We ran PBE on cubic Al2LiPt (Fm-3m, no. 225) and found that its volume is 14.1 Å³ per atom. Experimentally, Al2LiPt (Fm-3m) has a volume of 13.44 Å³/atom (diffraction).
When monoclinic Bi4O9Sm2 (P2, no. 3) is calculated with HSE06, the volume is 17.5 Å³ per atom.
When tetragonal Al8Cu4Pa (I4/mmm, no. 139) is calculated with r²SCAN, the volume is 15.1 Å³ per atom.
When orthorhombic AlBO4Sr (Pccn, no. 56) is calculated with r²SCAN, the volume is 13.1 Å³ per atom.
We ran r²SCAN on orthorhombic PbPdSr (Pnma, no. 62) and found that its volume is 26.1 Å³ per atom.
When MgZr4C2N3 (P3m1) is calculated with r²SCAN, the volume is 12.8 Å³ per atom.
We ran r²SCAN on tetragonal lead(II) tungstate and found that its volume is 15.1 Å³ per atom. Experimentally, it has a volume of 14.81 Å³/atom (290 K, diffraction).
We ran r²SCAN on hexagonal AcGaGe (P63/mmc, no. 194) and found that its volume is 25.4 Å³ per atom.
We ran r²SCAN on tetragonal CsNa4O3Rb (I4mm, no. 107) and found that its volume is 17.6 Å³ per atom.
When hexagonal AgLaSi (P-6m2, no. 187) is calculated with r²SCAN, the volume is 23.8 Å³ per atom.
When tetragonal Cu2HgS2 (P-4m2, no. 115) is calculated with r²SCAN, the volume is 19.1 Å³ per atom.
We ran r²SCAN on trigonal BiCdO6Sb (P312, no. 149) and found that its volume is 13.5 Å³ per atom.